A Ti substitutional on vanadium (Ti_{V}) in VWMoMn in F-43m, no. 216 (1-in-8 replacement) was studied in rSCAN (remark: doubtful: the moment doesn't fit the electron count, so bands are partly filled on this k-mesh), where its calculated gap between filled and empty levels equals 0.000 eV.
Cd3HgSe4 in Pmc21, no. 26 was studied in r2SCAN+D3(BJ)-ATM+SOC (remark: doubtful: it includes the strain energy of another functional's geometry), where its energy of formation equals -0.62 eV/atom.
Within rVV10, a 2D sheet of Re2SSe2Te in P-1, no. 2 (2-layer slab) is found to have a hole mass (harmonic mean over directions) of 0.941 m_e.
A neutral S-site vacancy (V_{S}) (site 6 of 7) in Be3CdZn3S7 in R3m, no. 160 (42-atom cell, chemical potentials of the pure elements) was studied in r2SCAN+D4, where its defect formation energy equals 1.49 eV.
Within GGA-PBEsol, CaNiAgGe in P4/nmm, no. 129 is found to have an energy of formation of -0.36 eV/atom.
Ag3AuIn4O8 in R-3m, no. 166 was studied in mBJ, where its mean electron mass equals 0.51 m_e.
Within HSE, a neutral Cd-on-Sb antisite defect (Cd_{Sb}) in NaCdSb in P4/nmm, no. 129 (24-atom cell, chemical potentials of the pure elements) (remark: doubtful: it includes the strain energy of another functional's geometry) is found to have a defect formation energy of 1.84 eV.
A neutral Zn-site vacancy (V_{Zn}) (site 3 of 3) in Mg3CdZn3O7 in Cm, no. 8 (28-atom cell, chemical potentials of the pure elements) was studied in LDA (remark: doubtful: it includes the strain energy of another functional's geometry), where its defect formation energy equals 6.69 eV.
a SrCu2SiS4(100) slab in I-42m, no. 121 (15.3 Å thin film) was studied in LDA, where its calculated smallest direct gap equals 1.543 eV. Experiment gives bulk SrCu2SiS4 (P31) a smallest direct gap of 3.4 eV (powder, diffuse reflectance).
a FeBi2HfO6(010) slab in P21/c, no. 14 (9.0 Å thin film) was studied in GGA-PBEsol, where its surface energy equals 0.73 J/m2.
The neutral Be self-interstitial (Be_{i}) in Be2CdZn2Se5 in R3m, no. 160 (40-atom supercell) was studied in r2SCAN0+SOC, where its calculated gap between filled and empty levels equals 1.832 eV.
Within MACE-MPA-0 (machine-learned potential), CaMgP in I4/mmm, no. 139 is found to have an elastic constant C44 of 38.84 GPa, a Poisson's ratio (Hill average) of 0.191, a longitudinal speed of sound in a polycrystal of 6.519 km/s, a transverse speed of sound in a polycrystal of 4.029 km/s and an elastic Debye temperature of 477.3 K.
Within LDA, Co substituting for Ge in α-cristobalite GeO2 in P41212 (1 in 8) is found to have a net spin moment of the cell of 5 μB and a largest spin moment on one atom of 3.055 μB.
Within r2SCAN+SOC, a Mo substitutional on Nb (Mo_{Nb}) (next to 4 Ge, 4 Nb, 4 Ni and 1 Si) in Nb2Ni2GeSi in P4mm, no. 99 (1-in-8 replacement) is found to have a density of states within about 0.4 eV of the Fermi level of 0.654 states/eV per atom.
Sr2Ag in C2/m, no. 12 was studied in r²SCAN (remark: without LO-TO splitting), where its top optical phonon equals 110 cm-1.
Sc4Pt2AuAg in R-3m was studied in GGA-PBEsol, where its energy of formation equals -0.90 eV/atom.
Within GGA-PBEsol, Co5GaBC in Imm2, no. 44 is found to have a volume of 9.4 Å³/atom.
Within MACE-MPA-0 (machine-learned potential), Zr4TiZn in Cmmm, no. 65 is found to have an energy of formation of -0.05 eV/atom.
Within SOGGA, Y2ScCu3 in P4/mmm, no. 123 (remark: doubtful: it includes the strain energy of another functional's geometry) is found to have an energy of formation of -0.20 eV/atom.
Within GGA-PBEsol, Ta substituting for Sc (next to 8 Co) in Sc4RuCo3 in P4/mmm (1 in 16) is found to have a density of states within about 0.4 eV of the Fermi level of 0.561 states/eV per atom, a spin polarisation near the Fermi level of 1.39 % and a largest spin moment on one atom of 0.280 μB.
Within GGA-PBEsol, RbK2ReO4 in I-4 is found to have a volume of 19.2 Å³/atom.
A (001)-oriented slab of RhNbO4 (ca. 13 Å thick, in the ordered crystal's own setting) was studied in HISS+SOC, where its ionization energy equals 7.67 eV.
a Sr3Si2As4(001) slab in C2/c, no. 15 (6.2 Å thin film) was studied in LDA, where its ionization energy equals 4.24 eV.
A 2D sheet of Ga3TeSeS in Cm, no. 8 (2-layer slab) was studied in r2SCAN+D3(BJ), where its cleavage energy equals 0.26 J/m2.
A neutral Zn-on-Sc antisite defect (Zn_{Sc}) in MgSc2Zn in P4/mmm, no. 123 (32-atom supercell) was studied in optPBE-vdW, where its density of states within about 0.4 eV of the Fermi level equals 0.961 states/eV per atom.
Within HISS, a Sc4RhPd2Ag(10-10) slab in R-3m, no. 166 (6.7 Å thin film) is found to have a work function of 3.29 eV.
Rb5AgO2S in P4/mmm, no. 123 was studied in GGA-PBEsol, where its bulk modulus equals 24 GPa.
The (101) surface of FeBi2 in I4/mcm (10.9 Å film) was studied in WC, where its calculated band gap equals 0.00 eV.
A neutral Ta-on-Zr antisite defect (Ta_{Zr}) in ZrTa2 in Fd-3m, no. 227 (24-atom supercell) was studied in r²SCAN, where its mean outward shift of the defect site's first shell of neighbours equals -0.048 Å and its largest shift of a host atom equals 0.056 Å.
A neutral Al-on-Cu antisite defect (Al_{Cu}) in RuCuAl4 in P4/mmm, no. 123 (biaxially strained by +0.75% in the (001) plane, cell of 24 atoms) was studied in GGA-PBEsol, where its mean outward shift of the defect site's first shell of neighbours equals 0.111 Å and its largest shift of a host atom equals 0.111 Å.
Within HSE, a Ru3Pt5(110) slab in P4/mmm, no. 123 (5.8 Å thin film) (remark: doubtful: it includes the strain energy of another functional's geometry) is found to have a surface energy of 2.53 J/m2.
Within BEEF-vdW, a neutral Pd-on-Zn antisite defect (Pd_{Zn}) (site 3 of 3) in La2PdZn4Ga3 in P-4m2, no. 115 (30-atom cell, chemical potentials of the pure elements) (remark: doubtful: it includes the strain energy of another functional's geometry) is found to have a defect formation energy of -0.32 eV.